Compound  Symmetry  experiment  Functional  V/N [Å³ per atom]
V3Nb3S8  Pmm2  -  r2SCAN+rVV10  17
Ru2ZrO6  Pmn2_1  -  r2SCAN  11
Ag4CaO3  P6_3/mmc  -  r2SCAN  14
BCN  P2/m  -  r2SCAN  6
Ga3InSb4  I-42m  -  r2SCAN+rVV10  30
Co3NiSb4  P-3m1  -  r2SCAN  17
monocalcium aluminate  P6_3  CaAl2O4 (P21/c): volume 12.76 Å³/atom (diffraction)  r2SCAN  13
AuSbS3  P-1  -  r2SCAN+rVV10  23